Calculated properties

r2SCAN+rVV10 gives Cs$_{2}$CaHgF$_{6}$ (space group Fm-3m, No. 225) a modulus of elasticity in shear of 23 GPa and an E of 61 GPa.

r²SCAN predicts that Rb$_{2}$Ba$_{4}$Nb$_{11}$O$_{22}$ (space group I4/mmm, No. 139) has a modulus of elasticity in shear of 75 GPa and an E of 190 GPa.

r2SCAN+rVV10 predicts that KSc$_{21}$Te$_{32}$ (space group P2/m, No. 10) has a modulus of elasticity in shear of 26 GPa and an E of 64 GPa.

r²SCAN gives Hf$_{2}$ReIr (space group P4/mmm, No. 123) a modulus of elasticity in shear of 108 GPa and an E of 280 GPa.

DFT-LDA gives InGaO3 (space group Pna21) a modulus of elasticity in shear of 88 GPa and an E of 230 GPa.

r²SCAN predicts that Na$_{2}$Nb$_{4}$O$_{5}$Cl$_{2}$ (space group I4/mmm, No. 139) has a modulus of elasticity in shear of 55 GPa and an E of 136 GPa.

r2SCAN+rVV10 predicts that KPt2Te3 (space group R-3m) has a modulus of elasticity in shear of 16 GPa and an E of 40 GPa.

r²SCAN predicts that ordered Rb$_{0.5}$K$_{0.5}$NbO$_{3}$ (space group P4/mmm, No. 123) has a modulus of elasticity in shear of 29 GPa and an E of 77 GPa.

r²SCAN gives PdSn$_{2}$ (space group Pm-3m, No. 221) a modulus of elasticity in shear of 23 GPa and an E of 62 GPa.

r²SCAN predicts that Ti2BN (space group Pmma) has a modulus of elasticity in shear of 160 GPa and an E of 389 GPa.

r2SCAN+D4 gives antimony telluride (space group P-3c1, No. 165) a modulus of elasticity in shear of 7 GPa and an E of 19 GPa. Experimentally, Sb2Te3 (R-3m) has a shear modulus of 18 GPa (polycrystal, 300 K, resonant ultrasound) and a Young's modulus of 45 GPa (polycrystal, 300 K, resonant ultrasound).

r²SCAN gives MgIn$_{2}$GeN$_{4}$ (space group I-42m, No. 121) a modulus of elasticity in shear of 70 GPa and an E of 181 GPa.

r²SCAN predicts that CaSnTeO$_{6}$ (space group P312, No. 149) has a modulus of elasticity in shear of 55 GPa and an E of 141 GPa.

r²SCAN gives Ga$_{2}$SbAsSe$_{2}$ (space group P3m1, No. 156) a modulus of elasticity in shear of 12 GPa and an E of 31 GPa.

r2SCAN+D4 predicts that VO$_{2}$F·H$_{2}$O (space group P1, No. 1) has a modulus of elasticity in shear of 16 GPa and an E of 41 GPa.

r2SCAN+rVV10 gives gold (space group P6$_{3}$/mmc, No. 194) a modulus of elasticity in shear of 22 GPa and an E of 64 GPa. When Au (Fm-3m) is measured, the shear modulus is 27.9 GPa (polycrystal, cast block, average over directions, torsion) and the Young's modulus is 78.5 GPa (300 K).

r²SCAN gives TaMo5Te8 (space group P31) a modulus of elasticity in shear of 15 GPa and an E of 39 GPa.

r²SCAN predicts that ordered Mg$_{0.4}$Cd$_{0.2}$Zn$_{0.4}$S (space group P2$_{1}$, No. 4) has a modulus of elasticity in shear of 24 GPa and an E of 65 GPa.

r²SCAN predicts that Ni3Pt2Te (space group P4/nmm) has a modulus of elasticity in shear of 37 GPa and an E of 91 GPa.

r²SCAN predicts that YZrB$_{4}$ (space group P6/mmm, No. 191) has a modulus of elasticity in shear of 201 GPa and an E of 453 GPa.

r²SCAN gives ZrOSe (space group P2$_{1}$3, No. 198) a modulus of elasticity in shear of 55 GPa and an E of 145 GPa.

r2SCAN+rVV10 predicts that NaNbS$_{6}$ (space group Cc, No. 9) has a modulus of elasticity in shear of 15 GPa and an E of 38 GPa.

r2SCAN+rVV10 gives Bi6CuZr6S19Cl5 (space group P21/m) a modulus of elasticity in shear of 17 GPa and an E of 44 GPa.

r²SCAN predicts that Li$_{2}$YPt$_{3}$ (space group P6/mmm, No. 191) has a modulus of elasticity in shear of 54 GPa and an E of 141 GPa.

GGA-PBEsol predicts that LaThB$_{4}$C$_{2}$ (space group R-3m, No. 166) has a modulus of elasticity in shear of 119 GPa and an E of 289 GPa.

r2SCAN+rVV10 gives Th$_{2}$CAs (space group I-42d, No. 122) a modulus of elasticity in shear of 59 GPa and an E of 151 GPa.

r2SCAN+rVV10 predicts that Li$_{2}$Tl$_{3}$AgIn$_{6}$Se$_{12}$ (space group C2/m, No. 12) has a modulus of elasticity in shear of 27 GPa and an E of 70 GPa.

r²SCAN predicts that Cu4CdZnGe2O8 (space group P2) has a modulus of elasticity in shear of 51 GPa and an E of 138 GPa.

r²SCAN gives ScH$_{2}$Cl (space group P-3m1, No. 164) a modulus of elasticity in shear of 21 GPa and an E of 51 GPa.

r²SCAN predicts that Pd$_{2}$Bi$_{3}$ (space group P6$_{3}$/mmc, No. 194) has a modulus of elasticity in shear of 18 GPa and an E of 51 GPa.

r2SCAN+rVV10 gives CaSnAs$_{2}$ (space group R-3m, No. 166) a modulus of elasticity in shear of 36 GPa and an E of 91 GPa.

r2SCAN+U predicts that K$_{3}$MoO$_{5}$ (space group P6$_{3}$mc, No. 186) has a modulus of elasticity in shear of 14 GPa and an E of 35 GPa.